DFT results

HgMnBr6 [C2/m] by DFT (LDA) => largest spin moment on one atom 2.850 μB
LiIrF₆ [R3̄m, rhombohedral] by DFT-r2SCAN => largest spin moment on one atom 1.300 μB
Ag2CrS2F [P-3m1], spins parallel by GAM => largest spin moment on one atom 3.316 μB
Mg2CoPN4 [I-42m] by MS-B86bl => largest spin moment on one atom 2.551 μB
MnCr₆Ga₆ [Immm, orthorhombic] by DFT-r2SCAN => largest spin moment on one atom 3.934 μB
AgInMnTe₂ [I4̄m2, tetragonal] by DFT-HSE06 => largest spin moment on one atom 4.344 μB
Sn₂CoN₂ [I4/mmm, tetragonal] by DFT-r2SCAN (remark: doubtful) => largest spin moment on one atom 2.000 μB
Cs2PbCrCl6 [Fm-3m], spins alternating (001) planes by DFT-HSE06 => largest spin moment on one atom 3.675 μB
RuAgF₆ [R3̄, rhombohedral], -1.2% uniaxial deformation along [0001] by DFT-r2SCAN => largest spin moment on one atom 2.099 μB
Cs₃MnO₄ [I4̄2m, tetragonal] by rSCAN => largest spin moment on one atom 1.673 μB
BaVI₄ [P2/m, monoclinic] by DFT-PBEsol => largest spin moment on one atom 2.692 μB
C6H6Cl6FeO9Ru2 [P-1], at 1.5 GPa by TASK => largest spin moment on one atom 3.712 μB
C14H16Cu2N8S4 [P-1], at 0.5 GPa by HSE06+D3(BJ) => largest spin moment on one atom 0.592 μB
Ca₂IrInO₆ [C2/m, monoclinic] by MGGAC => largest spin moment on one atom 1.214 μB
NiAg2CuO4 [P2/m] by DFT-HSE06 => largest spin moment on one atom 0.974 μB
Li₂NiBr₅ [Cm, monoclinic] by vdW-DF-cx => largest spin moment on one atom 0.268 μB
Na₃CrCl₆ [P3̄1c, trigonal] by r²SCAN+rVV10 => largest spin moment on one atom 2.719 μB
MgV₂O₄ [I4₁/amd, tetragonal] by BLYP => largest spin moment on one atom 1.565 μB [experiment: ordered moment = 0.7 μB (for V, neutron diffraction)]
KNiGaF₆ [P312, trigonal] by DFT-PBEsol => largest spin moment on one atom 1.693 μB, median energy of the optical transitions 12.99 eV
PbMoF₆ [P312, trigonal], +1.5% uniaxial deformation along [0001] by DFT (LDA) => largest spin moment on one atom 1.624 μB
RbCoF₃ [P4/mmm, tetragonal] by revTPSS => largest spin moment on one atom 2.687 μB [experiment: RbCoF3 (phase not stated): ordered moment = 3 μB (for Co, 4.2 K)]
Rb₃MnO₄ [I4̄2m, tetragonal], 0.5 GPa by DFT-PBEsol => largest spin moment on one atom 1.394 μB
RbCeS2 [R-3m], +2.25% shear strain between [11-20] and [0001] by r²SCAN+SOC => largest spin moment on one atom 0.975 μB, largest orbital moment on one atom, in size 0.191 μB
KFeO₆Cl [P312, trigonal], 5 GPa by SCAN+rVV10 => largest spin moment on one atom 1.620 μB
Cu₂FeAlO₄ [P3̄m1, trigonal], (101̄0) in-plane biaxial strain of +3%, no out-of-plane cell relaxation by DFT-r2SCAN => largest spin moment on one atom 4.080 μB
ordered MnSe₀.₂Te₀.₈ [I4̄m2, tetragonal], ferromagnetic (100) sheets with alternating magnetization by DFT-PBEsol => largest spin moment on one atom 4.101 μB, energy relative to the ferromagnetic start -237.7 meV per Mn atom
CoBi₂O₆ [P3̄1m, trigonal] by DFT-HSE06 => largest spin moment on one atom 2.740 μB
Mn2Fe3GaS8 [R-3m] by HISS => largest spin moment on one atom 4.440 μB
La₂VNiO₆ [R3̄, rhombohedral], ε_biax = -1% in the (0001) plane by DFT-r2SCAN (remark: not the ground state) => largest spin moment on one atom 1.616 μB, energy relative to the unstrained cell 2.771 meV/atom, mean in-plane stress, positive in tension -3.500 GPa
TlErS₂ [P6₃/mmc, hexagonal] by TASK => largest spin moment on one atom 2.858 μB
TiMoVO₆ [P3̄1c, trigonal] by TASK => largest spin moment on one atom 1.676 μB
Mn₃WO₈ [P2, monoclinic] by DFT-PBEsol (remark: not the ground state) => largest spin moment on one atom 3.374 μB